compound  symmetry  case  theory  remark  result  lab value
tetragonal ZrO2  -  +3% uniaxial deformation along [001], cell otherwise fixed  PET-OMat-S (machine-learned potential)  -  elastic strain energy 7.385 meV per atom; uniaxial tensile stress (negative in compression) 6.371 GPa  -
ordered Sn0.5Si0.25Ge0.25Se2  -  isolated sheet, in-plane strain: +2.4%, biaxial  HSE06 hybrid DFT  -  calculated band-gap energy 0.79 eV  -
ordered CuGa0.5Al0.5O2  P-3m1  +1% uniaxial deformation along [11-20], cell otherwise fixed  DFT-LDA  -  calculated smallest valence-to-conduction band gap at the same k-point 2.248 eV  -
GaAlNP  Cm  ε_biax = -1.6% in the (001) plane  r2SCAN meta-GGA  -  elastic strain energy 5.609 meV per atom; direction-averaged in-plane stress σip (positive for tension) -3.744 GPa  -
CoNiAl2  P4/mmm  at 12 GPa  r2SCAN meta-GGA  -  density of states N(E) averaged over approximately EF ± 0.2 eV 0.486 states/eV per atom; average Fermi velocity 4.187 10⁵ m/s  -
Ga3PAsSb  P3m1  -  DFT-LDA  -  formation energy from the elements -0.24 eV atom⁻¹  -
LaBiAl2O6  P4/nbm  -  PBE+D3(BJ)  -  average electron effective mass 0.59 m_0  -
MnPtGa  P63/mmc  -2.4% (0001) biaxial strain, out-of-plane dimension fixed  DFT-LDA  -  ⟨dNN⟩ 2.475 Å; shortest Mn–neighbor distance in the first coordination shell 2.626 Å; longest Mn–neighbour distance in the first coordination sphere 2.736 Å  -
W3ReS6Se2  P3m1  -  GFN1-xTB (tight binding)  doubtful: it relaxed to a cell whose proportions differ from the given one's by over 8%  C33 82.63 GPa; C44 10.50 GPa; Poisson's ratio (Voigt–Reuss–Hill average) 0.287  -
SnMgO2  -  isolated sheet, in-plane strain: +2%, biaxial  HSE06@PBE  doubtful: the k-points may have missed a band edge, or a crossing of bands  calculated band-gap energy 3.12 eV  -
hexagonal WC  -  -  CHGNet 0.3.0 (machine-learned potential)  -  Hill shear modulus 63.29 GPa; Young's modulus E in the Hill approximation 173.6 GPa; C11 308.2 GPa; C12 153.0 GPa; C13 159.3 GPa; C33 517.6 GPa  shear modulus 270 GPa (298 K), Young's modulus 669 GPa (297 K), C11 720 GPa (single crystal), C12 254 GPa (single crystal, ultrasonic pulse-echo), C13 267 GPa (single crystal), C33 972 GPa (single crystal, ultrasonic pulse-echo)
cubic Laves phase Au2Pb  -  ε_biax = -0.8% in the (001) plane  PET-OMAD-S (machine-learned potential)  -  elastic strain energy 0.278 meV per atom; direction-averaged in-plane stress σip (positive for tension) -0.308 GPa  -
SrTaNb2O6  Amm2  -0.8% strain applied along the [001] axis  GGA-PBE  -  density of states N(E) averaged over approximately EF ± 0.2 eV 0.307 states/eV per atom  -
Co2PtSi6  P-3m1  -  GGA-PBEsol  -  mean atomic volume 13.6 Å3/atom  -
FeCoB2  P21/m  -  revTPSS  -  net magnetic moment μ 0.27 μB/atom  -
CoPd3Cu2Sn6  P-3m1  -1% uniaxial strain along [0001]  GGA-PBE  doubtful: the average over energy may be far from the value at the Fermi level itself, and can even change the other way  density of states N(E) averaged over approximately EF ± 0.4 eV 0.501 states/eV per atom  -
ZnAl2Se4  I-4  -  r2SCAN meta-GGA  -  average electron effective mass 0.22 m_0  -
Pt3NiAl4  R3  -  GGA-PBEsol  -  a-axis length 6.818 Å; lattice parameter c 8.321 Å; volumetric mass density 11.18 g cm⁻³; ⟨dNN⟩ 2.510 Å  -
CaCoNiAs2  I-4m2  ε_biax = -2% in the (110) plane  GGA-PBEsol  -  mean atomic volume 15.7 Å3/atom  -
TiSn3S6Se2  Cm  ε_biax = +2.4% in the (001) plane  PET-MAD-S 1.6+D3(BJ) (machine-learned potential)  -  mean atomic volume 24.0 Å3/atom  -
SrZnOsO4  I4mm  at a pressure of 1.5 GPa  GGA-PBEsol  -  density of states N(E) averaged over approximately EF ± 0.2 eV 0.424 states/eV per atom  -
ordered CoNiSi0.5Ge1.5  Pm  ε_biax = +0.8% in the (001) plane  SevenNet-l3i5 (machine-learned potential)  -  mean atomic volume 13.1 Å3/atom  -
KScSn2O6  Pmm2  +1.5% biaxial strain in the (010) plane  GLLB-SC  -  average electron effective mass 0.37 m_0  -
MnSe  Cmc21  -  MACE-MPA-0+D3(BJ) (machine-learned potential)  doubtful  bulk modulus K 42 GPa  -
orthorhombic GeS  -  ε_biax = -1% in the (100) plane  rev-vdW-DF2  -  mean atomic volume 20.5 Å3/atom  unstrained GeS (Pnma): volume 20.54 Å³/atom (diffraction)
ScInAlN3  P3m1  -  DFT-LDA  -  formation energy from the elements -1.22 eV atom⁻¹  -
Pb2SnTiO6  Pmm2  +1.6% biaxial strain in the (001) plane  DFT-LDA  -  average electron effective mass 0.71 m_0  -
ordered GaP0.2Sb0.8  R3m  -  PET-OMAD-S (machine-learned potential)  -  Hill shear modulus 27.54 GPa; Young's modulus E in the Hill approximation 70.26 GPa; C11 93.18 GPa; C12 33.31 GPa; C13 28.08 GPa; C33 104.3 GPa  -
Mo2SSe3  -  sheet, -1% uniaxial strain in its plane, at right angles to a shortest lattice vector  PET-MAD-S 1.6 (machine-learned potential)  -  elastic strain energy 1.078 meV per atom; uniaxial stress as force per unit width (positive for tension) -1.087 N/m  -
NbMoSe4  Cm  +1.5% uniaxial deformation along [100], cell otherwise fixed  r2SCAN+D3(BJ)  -  density of states N(E) averaged over approximately EF ± 0.2 eV 0.538 states/eV per atom; elastic strain energy 0.504 meV per atom; uniaxial tensile stress (negative in compression) 0.694 GPa  -
Li2MoO4  Fd-3m  -  GGA-PBE  -  average electron effective mass 2.44 m_0  -
SrSi2  P4132  -  GGA-PBEsol  -  formation energy from the elements -0.41 eV atom⁻¹  SrSi2 (I41/amd): formation enthalpy -120.9 kJ/mol (298 K, Knudsen effusion mass spectrometry and weight loss)